According to DD-r2SCANH, AlScCaSiO$_{6}$ in P2$_{1}$/c, No. 14 has a computed energy gap of 8.81 eV.
According to r²SCAN, AgDySi in P$\bar{6}$2m, No. 189 (remark: 4f levels left out) has a computed energy gap of 0.00 eV.
According to HSE06, orthorhombic Cu$_{2}$BaSe$_{2}$ has a computed energy gap of 1.73 eV. Measurements on Cu2BaSe2 (Pnma) find a band gap of 1.8 eV (powder, 295 K, diffuse reflectance).
According to r²SCAN, tetragonal urea (CH$_{4}$ON$_{2}$) has a computed energy gap of 5.58 eV. Measurements on CH4ON2 (P-421m) find an optical gap of 6.18 eV (optical data).
According to r2SCANh, V$_{5}$K$_{3}$O$_{14}$ in P31m, No. 157 has a computed energy gap of 3.29 eV.
According to r²SCAN, V$_{2}$Sc$_{4}$O$_{9}$ in P$\bar{3}$c1, No. 165 has a computed energy gap of 0.58 eV.
At the r2SCAN0 level, titanite-type AlCaSiO$_{4}$F shows a computed energy gap of 8.58 eV.
At the HSE06 level, NiGd$_{6}$Te$_{2}$ in P$\bar{6}$2m, No. 189 shows a computed energy gap of 0.00 eV.
According to PBE0, SrHfGeO5 in C2/c has a computed energy gap of 6.22 eV.
At the HSE06 level, Ca2Sb2O7 in Imma shows a computed energy gap of 3.78 eV. When it is measured, the band gap is 3.9 eV (weberite).
According to HSE06, InHg$_{2}$CuS$_{4}$ in I$\bar{4}$2m, No. 121 has a computed energy gap of 0.67 eV.
According to HSE06+D3, Na3Sb in P63/mmc has a computed energy gap of 1.29 eV. Experiment gives Na3Sb (P63/mmc) a band gap of 1.1 eV (α).